Calculated properties

At the PBE level, Cu2MgHfS4 (space group P-3m1) shows a formation energy from the elements of -0.8 eV/atom.
At the LDA level, W4SeTe7 (space group Pm, no. 6) (remark: doubtful: it includes the strain energy of another functional's geometry) shows a formation energy from the elements of -0.1 eV/atom.
At the revPBE level, Zr3Mg (space group Pm-3n, no. 223) (remark: doubtful: it includes the strain energy of another functional's geometry) shows a formation energy from the elements of 0.1 eV/atom.
According to PET-OMat-S+D3(BJ) (machine-learned potential), CdHg3Br8 (space group P-42m, no. 111) has a formation energy from the elements of -0.8 eV/atom.
At the WC level, LuScSi2O7 (space group C2, no. 5) (remark: doubtful: it includes the strain energy of another functional's geometry) shows a formation energy from the elements of -3.3 eV/atom.
According to PET-OMat-S (machine-learned potential), Li6CS (space group P-6m2, no. 187) has a formation energy from the elements of -0.3 eV/atom.
According to MACE-MPA-0 (machine-learned potential), InScO2 (space group P63/mmc, no. 194) has a formation energy from the elements of -2.6 eV/atom.
According to PBE, Sc2GaAlN4 (space group P3m1, no. 156) (remark: doubtful: it includes the strain energy of another functional's geometry) has a formation energy from the elements of -1.3 eV/atom.
According to PBE, Ag2Au2TeSe (space group Amm2, no. 38) has a formation energy from the elements of 0.0 eV/atom.
At the PBE+D3 level, LiTl3Ga3Bi (space group P4mm) (remark: doubtful: it includes the strain energy of another functional's geometry) shows a formation energy from the elements of -0.1 eV/atom.
According to LDA, InFe3O6 (space group R3) (remark: doubtful: it includes the strain energy of another functional's geometry) has a formation energy from the elements of -1.7 eV/atom.
At the PET-OMAD-S (machine-learned potential) level, B5P3N2 (space group R3m, no. 160) shows a formation energy from the elements of -0.3 eV/atom.
According to optB88-vdW, Mg2ZrGeN4 (space group Cm, no. 8) has a formation energy from the elements of -0.8 eV/atom.
At the r2SCAN level, ZnTe2O5 (space group Pbcn) shows a formation energy from the elements of -1.2 eV/atom.
At the PBEsol level, NaBS2 (space group P21/c) shows a formation energy from the elements of -0.7 eV/atom.
According to r2SCAN, HfTiO4 (space group P-4m2) has a formation energy from the elements of -3.5 eV/atom. Experimentally, HfTiO4 (orthorhombic alpha-PbO2 type, disordered, Pbcn) has a formation enthalpy of -2034 kJ/mol (powder, 298 K, oxide-melt solution calorimetry with tabulated oxide enthalpies).
According to PBEsol, Sc4HfZrSi2O14 (space group Cm, no. 8) (remark: doubtful: it includes the strain energy of another functional's geometry) has a formation energy from the elements of -3.4 eV/atom.
At the LDA level, AsPTe3 (space group C2/m, no. 12) (remark: doubtful: it includes the strain energy of another functional's geometry) shows a formation energy from the elements of 0.1 eV/atom.
At the RPBE level, Mo2ZrCN2 (space group I4/mmm, no. 139) (remark: doubtful: it includes the strain energy of another functional's geometry) shows a formation energy from the elements of -0.3 eV/atom.
At the PBE+D3(BJ) level, Ba2AlNbO6 (space group Fm-3m) shows a formation energy from the elements of -3.0 eV/atom.
At the PBE level, Cd3In2GeO8 (space group Cm, no. 8) shows a formation energy from the elements of -1.2 eV/atom.
At the WC level, K2NCl (space group P-6m2, no. 187) (remark: doubtful: it includes the strain energy of another functional's geometry) shows a formation energy from the elements of -0.9 eV/atom.
At the rVV10 level, InSnPBr (space group R3m) shows a formation energy from the elements of -0.4 eV/atom.
According to r2SCAN, Pb3GeS4 (space group P4/mmm, no. 123) has a formation energy from the elements of -0.5 eV/atom.